First-principles data

MACE-MPA-0 (machine-learned potential) predicts that ordered Ga1.5In0.5O3 [Cm] has an E_form of -1.87 eV atom⁻¹.
SevenNet-0 (machine-learned potential) predicts that Mg2OsH6 [Fm-3m] has a softest optical mode frequency at q = 0 (negative if unstable) of 128.9 cm-1.
PET-OMat-S (machine-learned potential) gives orthorhombic NiGe [Pnma] (under uniaxial strain of -0.75% in the [100] direction) a volume of 13.6 Å3/atom. When unstrained NiGe (Pnma) is measured, the volume is 13.40 Å³/atom (diffraction).
DFT (LDA) predicts that YTlO3 [R32] has a volume of 14.2 Å3/atom.
DFT-PBEsol gives Fe3NiB4 [Cm] a net magnetic moment μ of 0.22 Bohr magnetons per atom.
EAM (force field) gives Fe4CoPt5 [P4/mmm] (under uniaxial strain of -1.5% in the [100] direction) a strain energy per atom of 1.498 meV per atom and a uniaxial stress (tension positive) of -2.527 GPa.
PBE+U predicts that cubic CaVO3 (external pressure of 3 GPa) (remark: doubtful) has a maximum atom-resolved spin moment of 1.101 μB.
DFT-PBEsol gives CrVO4-type PVO4 (under uniaxial strain of -2.4% in the [100] direction) (remark: not the ground state) a net magnetic moment μ of 0.33 Bohr magnetons per atom.
PET-OMat-S (machine-learned potential) gives CaCdGeSe3 [P-6] a volume of 27.6 Å3/atom.
r2SCAN+rVV10 gives GaB3N2P2 [P-6m2] (remark: doubtful: the gap is so narrow that the bands may be inverted) an average electron effective mass of 0.09 m_0.
DFT-PBEsol predicts that rock-salt SnTe (remark: without LO-TO splitting) has a highest optical phonon frequency at Γ of 35 cm-1. When it is measured, the zone-centre TO phonon is 3.2 meV (rock salt, 4 K).
DFT-PBEsol gives PbZnS2 [P-6m2] a reciprocal of the direction-averaged inverse hole effective mass of 1.311 m_0.
DFT-PBEsol gives W3Ag [Cmmm] (at 4.5 GPa) an electronic density of states near the Fermi level (within about 0.2 eV) of 0.591 states/eV per atom and a mean Fermi speed of 5.574 10⁵ m/s.
DFT-PBEsol predicts that BiSbSe3 [R3m] has a volume of 25.6 Å3/atom.
r2SCAN+D3(BJ) gives NbMoS3Se [P3m1] (external pressure of 1 GPa) a volume of 18.9 Å3/atom.
DFT (LDA) gives a two-dimensional crystal of ZrSSe a reciprocal of the direction-averaged inverse hole effective mass of 0.180 m_0.
MACE-MPA-0 (machine-learned potential) predicts that Mn2Fe5 [R-3m] (under uniaxial strain of +3% in the [0001] direction) has a volume of 11.2 Å3/atom.
DFT-r2SCAN gives CoNiSi2As2 [R3m] an electronic density of states near the Fermi level (within about 0.2 eV) of 0.431 states/eV per atom.
SCAN predicts that Ge2Y2Te5 [P-3m1] (remark: doubtful: it includes the strain energy of another functional's geometry) has an E_form of -0.84 eV atom⁻¹.
DFT-PBEsol gives MgGeO3 ilmenite (external pressure of 6 GPa) a volume of 9.5 Å3/atom. In the lab, MgGeO3 (R-3) at ambient pressure shows a volume of 9.67 Å³/atom (diffraction).
PBEsol+D3 gives strontianite (SrCO3) [Pnma] (on the lattice of CaCO3) an average electron effective mass of 1.05 m_0.
DFT (LDA) gives zinc-blende GaSb (under biaxial strain of +2% in the (001) plane) a volume of 28.7 Å3/atom.
DFT-PBEsol predicts that PtNi3Ge4 [Cmmm] (external pressure of 2 GPa) has a volume of 13.2 Å3/atom.
DFT-PBE gives Sn3N4 [I-43d] a calculated band gap of 0.42 eV. Experimentally, Sn3N4 (γ, spinel, Fd-3m) has a band gap of 1.55 eV.